DFT results

scheelite CaWO<sub>4</sub> | DFT-HSE06 | theoretical largest E<sub>g</sub> near the Fermi energy: 5.829 eV | theoretical gap between the highest occupied and lowest unoccupied levels: 5.829 eV
wurtzite ZnO, rhodium-for-zinc substitution, sublattice concentration 1/18 | DFT-HSE06 | theoretical largest E<sub>g</sub> near the Fermi energy: 1.843 eV | theoretical gap between the highest occupied and lowest unoccupied levels: 1.843 eV | total spin moment m<sub>s</sub> of the cell: 3 Bohr magnetons | highest spin magnetic moment among all atomic sites: 2.260 Bohr magnetons [experimental value: undoped ZnO (P63mc): band gap = 3.44 eV (0 K)]
SbSeI in P21/c, Br substituting for I, 1 in 12 | HSE06@PBE | theoretical largest E<sub>g</sub> near the Fermi energy: 1.893 eV | theoretical gap between the highest occupied and lowest unoccupied levels: 1.893 eV [experimental value: SbSeI (Pnma): optical gap = 1.7 eV (from a Tauc plot for direct transitions, at an unstated temperature, by diffuse reflectance, on a powder)]
CsNaHgTe2 in C2/m, neutral Hg vacancy, 30-atom cell | DFT-HSE06 (remark: doubtful: the cell, or its vacuum, may be too small for this result) | theoretical largest E<sub>g</sub> near the Fermi energy: 1.540 eV | theoretical gap between the highest occupied and lowest unoccupied levels: 1.540 eV
AgC<sub>2</sub>N<sub>2</sub>H<sub>4</sub>S in P-1, #2, neutral silver vacancy, 60-atom simulation cell | DFT-HSE06 | theoretical largest E<sub>g</sub> near the Fermi energy: 4.311 eV | theoretical gap between the highest occupied and lowest unoccupied levels: 0.000 eV
ferroelectric LiTaO<sub>3</sub> in R3c, #161, vanadium-for-tantalum substitution, sublattice concentration 1/14 | TASK | theoretical largest E<sub>g</sub> near the Fermi energy: 3.552 eV | theoretical gap between the highest occupied and lowest unoccupied levels: 3.552 eV [experimental value: undoped LiTaO3 (R3c): band gap = 4.7 eV]
Al<sub>6</sub>As<sub>5</sub>Sb in P-4m2, #115, tin-for-aluminum substitution (site 3 of 3), sublattice concentration 1/12 | optB86b-vdW | theoretical largest E<sub>g</sub> near the Fermi energy: 0.736 eV | theoretical gap between the highest occupied and lowest unoccupied levels: 0.000 eV
In3GaP2As2 in P-4m2, neutral As vacancy (site 3 of 3), 32-atom cell | DFT-HSE06 | theoretical largest E<sub>g</sub> near the Fermi energy: 0.505 eV | theoretical gap between the highest occupied and lowest unoccupied levels: 0.000 eV
TiMnRhSn in F-43m, #216 | DFT-HSE06 (remark: doubtful: a missing or small moment may come from starting with too little spin, or none) | theoretical largest E<sub>g</sub> near the Fermi energy: 0.772 eV | theoretical gap between the highest occupied and lowest unoccupied levels: 0.772 eV
Pd<sub>2</sub>Se<sub>3</sub>, neutral palladium vacancy in a sheet, 20-atom simulation cell | DFT-PBEsol | theoretical largest E<sub>g</sub> near the Fermi energy: 0.322 eV | theoretical gap between the highest occupied and lowest unoccupied levels: 0.000 eV
lithium niobate-type MgTiO<sub>3</sub>, manganese-for-titanium substitution, 25% Mn doping | vdW-DF-cx | theoretical largest E<sub>g</sub> near the Fermi energy: 1.839 eV | theoretical gap between the highest occupied and lowest unoccupied levels: 1.839 eV [experimental value: undoped MgTiO3 (R-3): band gap = 3.7 eV (298 K)]
Cs2RbK2CuSb2 in R-3m, rhombohedral, Sr-on-Rb substitution (Sr_{Rb}), 1/4 substitution | DFT-r2SCAN | theoretical largest E<sub>g</sub> near the Fermi energy: 0.721 eV | theoretical gap between the highest occupied and lowest unoccupied levels: 0.243 eV
Mg<sub>6</sub>W<sub>3</sub>O<sub>14</sub>N in Cm, #8, closely spaced dopants | DFT-HSE06 | theoretical largest E<sub>g</sub> near the Fermi energy: 1.884 eV | theoretical gap between the highest occupied and lowest unoccupied levels: 1.884 eV
BaPdTe in P-6m2, #187 | HISS | theoretical largest E<sub>g</sub> near the Fermi energy: 0.771 eV | theoretical gap between the highest occupied and lowest unoccupied levels: 0.771 eV
KPtO<sub>6</sub>I in P312, #149, nitrogen-for-oxygen substitution, sublattice concentration 1/18 | DFT (LDA) (remark: doubtful) | theoretical largest E<sub>g</sub> near the Fermi energy: 0.969 eV
Al<sub>2</sub>Te<sub>2</sub>ClI in Cm, #8, silicon-for-aluminum substitution (next to 1 Cl), sublattice concentration 1/12 | HSE06+D3(BJ) | theoretical largest E<sub>g</sub> near the Fermi energy: 1.785 eV | theoretical gap between the highest occupied and lowest unoccupied levels: 0.000 eV
akimotoite (MgSiO3) in R-3, Se substituting for Mg, 1 in 14 | DFT-r2SCAN | theoretical largest E<sub>g</sub> near the Fermi energy: 2.840 eV | theoretical gap between the highest occupied and lowest unoccupied levels: 2.840 eV [experimental value: undoped MgSiO3 (enstatite, Pbca): band gap = 8.8 eV (300 K, normal-incidence specular reflectance)]
Cs2ThH2S4 in P-1, triclinic | DFT-HSE06 | theoretical largest E<sub>g</sub> near the Fermi energy: 3.620 eV | theoretical gap between the highest occupied and lowest unoccupied levels: 3.620 eV
CdZn<sub>5</sub>S<sub>3</sub>Se<sub>3</sub> in R3, #146, neutral sulfur vacancy (site 3 of 3), 24-atom simulation cell | DD-RSH-CAM | theoretical largest E<sub>g</sub> near the Fermi energy: 2.543 eV | theoretical gap between the highest occupied and lowest unoccupied levels: 2.543 eV
HfSnS<sub>4</sub> in P3m1, #156, neutral hafnium-on-tin antisite defect (site 1 of 2), 48-atom simulation cell | DFT (LDA) | theoretical largest E<sub>g</sub> near the Fermi energy: 0.458 eV | theoretical gap between the highest occupied and lowest unoccupied levels: 0.458 eV
Hf3SnO8 in P2, P substituting for O (site 1 of 4), 1 in 16 | DFT-HSE06 | theoretical largest E<sub>g</sub> near the Fermi energy: 1.374 eV | theoretical gap between the highest occupied and lowest unoccupied levels: 0.965 eV | total spin moment m<sub>s</sub> of the cell: 1 Bohr magnetons | highest spin magnetic moment among all atomic sites: 0.211 Bohr magnetons
Cs2NiCl5 in I4mm, neutral Cs vacancy, 32-atom cell | DFT-HSE06 (remark: doubtful: the run may have ended in a false, metastable or unconverged electronic or spin state) | theoretical largest E<sub>g</sub> near the Fermi energy: 1.500 eV | theoretical gap between the highest occupied and lowest unoccupied levels: 0.000 eV | highest spin magnetic moment among all atomic sites: 0.977 Bohr magnetons
scheelite-type CaMoO<sub>4</sub>, strontium-for-calcium substitution, 25% Sr doping | DD-PBE0 | theoretical largest E<sub>g</sub> near the Fermi energy: 6.149 eV | theoretical gap between the highest occupied and lowest unoccupied levels: 6.149 eV [experimental value: undoped CaMoO4 (tetragonal scheelite, I41/a): band gap = 4.5 eV (single crystal, optical absorption)]
RbGeO<sub>6</sub>I in P312, #149 | DFT-HSE06 | theoretical largest E<sub>g</sub> near the Fermi energy: 4.754 eV | theoretical gap between the highest occupied and lowest unoccupied levels: 4.754 eV